Computed values

compound; space group; case; functional; calculated energy gap [eV]; lab value
CaCO3; P-1, No. 2; -; HISS; 7.89; -
Ta5Nb4Pd (101); P4/mmm, No. 123; 12.8-Å-thick slab; optPBE-vdW; 0.00; -
Sc3RhGaAl2Sn2; -; slab model of the (010) surface, approximately 12 Å in thickness, {10-10}-oriented in the parent hexagonal frame, hafnium in place of the outermost scandium; HSE06 hybrid DFT; 0.00; -
ZnGeN2; R3m; (11-20) surface, 8.0 Å film; DFT (PBEsol); 0.39; bulk ZnGeN2 (Pna21): band gap 3.4 eV (direct)
ZrAuAl2 (100); Cmcm, No. 63; 10.2-Å-thick slab; r2SCAN+SOC; 0.00; -
sellaite (MgF2); -; (100) facet, 13.9-Å-thick slab; DFT-LDA; 6.39; bulk MgF2 (P42/mnm): band gap 12.4 eV (reflectance)
MgZn4S3Te2 (11-20); R3m, No. 160; 4.0-Å-thick slab; HSE06 hybrid DFT; 3.80; -
HfPd2Cu (100); I4/mmm, No. 139; 9.8-Å-thick slab; HSE06 hybrid DFT; 0.00; -